{"compound": "BaFe(SO4)2", "space_group": "P-1", "method": "r2SCAN+U", "highest phonon frequency ω_max [cm^-1]": 1227, "highest zone-centre LO frequency [cm^-1]": 1219, "arithmetic mean of the phonon frequencies [cm^-1]": 472, "Debye temperature from the mean lattice vibrational frequency [K]": 906, "maximum phonon gap width Δω_max [cm^-1]": 351, "ZPE [meV per atom]": 87.9}
{"compound": "CdI2-type magnesium iodide", "space_group": "P-3m1, trigonal", "method": "r2SCAN+rVV10", "highest phonon frequency ω_max [cm^-1]": 291, "highest zone-centre LO frequency [cm^-1]": 291, "arithmetic mean of the phonon frequencies [cm^-1]": 118, "Debye temperature from the mean lattice vibrational frequency [K]": 226, "maximum phonon gap width Δω_max [cm^-1]": 57, "ZPE [meV per atom]": 22.0}
{"compound": "trigonal YMgCuP2", "space_group": "P3m1, trigonal", "method": "DFT (r2SCAN)", "highest phonon frequency ω_max [cm^-1]": 411, "highest zone-centre LO frequency [cm^-1]": 407, "arithmetic mean of the phonon frequencies [cm^-1]": 211, "Debye temperature from the mean lattice vibrational frequency [K]": 405, "maximum phonon gap width Δω_max [cm^-1]": 0, "ZPE [meV per atom]": 39.3}
{"compound": "trigonal lithium barium phosphate", "space_group": "P31c, trigonal", "method": "DFT (r2SCAN)", "highest phonon frequency ω_max [cm^-1]": 1112, "highest zone-centre LO frequency [cm^-1]": 1112, "arithmetic mean of the phonon frequencies [cm^-1]": 443, "Debye temperature from the mean lattice vibrational frequency [K]": 849, "maximum phonon gap width Δω_max [cm^-1]": 340, "ZPE [meV per atom]": 82.3}
{"compound": "triclinic TeSe3O", "space_group": "P1, triclinic", "method": "r2SCAN+rVV10", "highest phonon frequency ω_max [cm^-1]": 725, "highest zone-centre LO frequency [cm^-1]": 659, "arithmetic mean of the phonon frequencies [cm^-1]": 183, "Debye temperature from the mean lattice vibrational frequency [K]": 352, "maximum phonon gap width Δω_max [cm^-1]": 174, "ZPE [meV per atom]": 34.1}
{"compound": "orthorhombic La2HfO5", "space_group": "Pnma, orthorhombic", "method": "DFT (r2SCAN)", "highest phonon frequency ω_max [cm^-1]": 753, "arithmetic mean of the phonon frequencies [cm^-1]": 290, "Debye temperature from the mean lattice vibrational frequency [K]": 556, "maximum phonon gap width Δω_max [cm^-1]": 0, "ZPE [meV per atom]": 53.9, "specific heat at constant volume at 298 K [J/(g K)]": 0.308}
{"compound": "triclinic InPSe3S", "space_group": "P1, triclinic", "method": "r2SCAN+rVV10", "highest phonon frequency ω_max [cm^-1]": 539, "highest zone-centre LO frequency [cm^-1]": 536, "arithmetic mean of the phonon frequencies [cm^-1]": 193, "Debye temperature from the mean lattice vibrational frequency [K]": 370, "maximum phonon gap width Δω_max [cm^-1]": 106, "ZPE [meV per atom]": 35.9}
{"compound": "tetragonal Zr2FePdSb2", "space_group": "I-42d, tetragonal", "method": "DFT (r2SCAN)", "highest phonon frequency ω_max [cm^-1]": 288, "highest zone-centre LO frequency [cm^-1]": 288, "arithmetic mean of the phonon frequencies [cm^-1]": 170, "Debye temperature from the mean lattice vibrational frequency [K]": 327, "maximum phonon gap width Δω_max [cm^-1]": 0, "ZPE [meV per atom]": 31.7}
{"compound": "Ba2MnZrO6", "space_group": "Fm-3m", "method": "r2SCAN+U", "highest phonon frequency ω_max [cm^-1]": 742, "arithmetic mean of the phonon frequencies [cm^-1]": 315, "Debye temperature from the mean lattice vibrational frequency [K]": 604, "maximum phonon gap width Δω_max [cm^-1]": 125, "ZPE [meV per atom]": 58.6, "specific heat at constant volume at 298 K [J/(g K)]": 0.390}
{"compound": "tetragonal BaLa2CoS5", "space_group": "I4/mcm, tetragonal", "method": "DFT (r2SCAN)", "highest phonon frequency ω_max [cm^-1]": 392, "highest zone-centre LO frequency [cm^-1]": 389, "arithmetic mean of the phonon frequencies [cm^-1]": 168, "Debye temperature from the mean lattice vibrational frequency [K]": 323, "maximum phonon gap width Δω_max [cm^-1]": 67, "ZPE [meV per atom]": 31.3}
{"compound": "monoclinic KLa2TaO6", "space_group": "C2/m, monoclinic", "method": "DFT (r2SCAN)", "highest phonon frequency ω_max [cm^-1]": 839, "highest zone-centre LO frequency [cm^-1]": 839, "arithmetic mean of the phonon frequencies [cm^-1]": 301, "Debye temperature from the mean lattice vibrational frequency [K]": 578, "maximum phonon gap width Δω_max [cm^-1]": 65, "ZPE [meV per atom]": 56.0}
{"compound": "tetragonal Rb2KNi2F7", "space_group": "I4/mmm, tetragonal", "method": "r2SCAN+U", "highest phonon frequency ω_max [cm^-1]": 517, "highest zone-centre LO frequency [cm^-1]": 506, "arithmetic mean of the phonon frequencies [cm^-1]": 218, "Debye temperature from the mean lattice vibrational frequency [K]": 418, "maximum phonon gap width Δω_max [cm^-1]": 0, "ZPE [meV per atom]": 40.5}
{"compound": "ThTe2I2", "space_group": "C2/m", "method": "r2SCAN+rVV10", "highest phonon frequency ω_max [cm^-1]": 208, "highest zone-centre LO frequency [cm^-1]": 206, "arithmetic mean of the phonon frequencies [cm^-1]": 90, "Debye temperature from the mean lattice vibrational frequency [K]": 173, "maximum phonon gap width Δω_max [cm^-1]": 40, "ZPE [meV per atom]": 16.7}
{"compound": "monoclinic Pt2SeS3", "space_group": "C2/m, monoclinic", "method": "r2SCAN+rVV10", "highest phonon frequency ω_max [cm^-1]": 349, "arithmetic mean of the phonon frequencies [cm^-1]": 229, "Debye temperature from the mean lattice vibrational frequency [K]": 440, "maximum phonon gap width Δω_max [cm^-1]": 52, "ZPE [meV per atom]": 42.6, "specific heat at constant volume at 298 K [J/(g K)]": 0.236}
{"compound": "Cu2ZnSnS4", "space_group": "I-4", "method": "DFT (r2SCAN)", "highest phonon frequency ω_max [cm^-1]": 358, "highest zone-centre LO frequency [cm^-1]": 358, "arithmetic mean of the phonon frequencies [cm^-1]": 198, "Debye temperature from the mean lattice vibrational frequency [K]": 379, "maximum phonon gap width Δω_max [cm^-1]": 69, "ZPE [meV per atom]": 36.8, "lab value": "Debye temperature = 294 K (polycrystal, calorimetric, relaxation calorimetry)"}
{"compound": "NiIn2SnO6", "space_group": "R3", "method": "r2SCAN+U", "highest phonon frequency ω_max [cm^-1]": 655, "highest zone-centre LO frequency [cm^-1]": 647, "arithmetic mean of the phonon frequencies [cm^-1]": 343, "Debye temperature from the mean lattice vibrational frequency [K]": 657, "maximum phonon gap width Δω_max [cm^-1]": 16, "ZPE [meV per atom]": 63.7}